Q: What does MS1 give for a Lu dopant on a Ti site in 1T-TiS2 [P-3m1, trigonal] (1 out of 9) (remark: doubtful: it includes the strain energy of another functional's geometry)?
A: The substitution energy E_sub is 0.10 eV.

Q: What does r2SCAN meta-GGA give for a neutral Zn vacancy defect (site 5 of 5) in monoclinic Cd5Zn5S8Se2 [Cm, monoclinic] (simulation box of 40 atoms)?
A: The avg. 1NN radial relaxation around the defect (+ outward, − inward) is 0.017 angstrom and the largest displacement of a host atom is 0.140 angstrom.

Q: What does r2SCAN+SOC give for rhombohedral Ti3MoC3N [R3m, rhombohedral] (remark: doubtful: it includes the strain energy of another functional's geometry)?
A: The enthalpy of formation is -1.05 eV/atom.

Task: estimate the DFT (PBEsol) result for a Ga dopant on a Sn site in orthorhombic LaIr2SnSb [Cmme, orthorhombic] (1 out of 6).
Answer: substitution energy E_sub -0.13 eV

Task: estimate the DFT (PBEsol) result for Co3Sn4 [R-3m].
Answer: enthalpy of formation -0.06 eV/atom

Task: estimate the r2SCAN meta-GGA result for tetragonal ScCoC2(100) [P4/nmm, tetragonal] (5.0 Å slab).
Answer: ⟨dNN⟩ 1.738 angstrom, z_max − z_min of the slab's atomic positions 3.423 angstrom and shortest interatomic contact 1.334 angstrom

As measured, undoped Si (Cmcm) has a band gap of 1.29 eV (powder, optical absorption edge).
Q: What does HSE06 hybrid DFT give for a substitutional Ni atom (site 1 of 3) in open-framework Si (Si24) (1 out of 36) (remark: doubtful)?
A: The calculated maximum gap around the Fermi energy is 0.426 eV.

Task: estimate the BEEF-vdW result for Fe substituting for Co in Heusler NbCo2Al [Fm-3m] (1 in 16).
Answer: electronic DOS in a window of about ±0.4 eV centered on the Fermi energy 0.427 states/eV per atom, spin polarization near EF 53.36 %, net magnetic moment of the simulation cell (spin only) 15 μB and maximum local spin moment 1.027 μB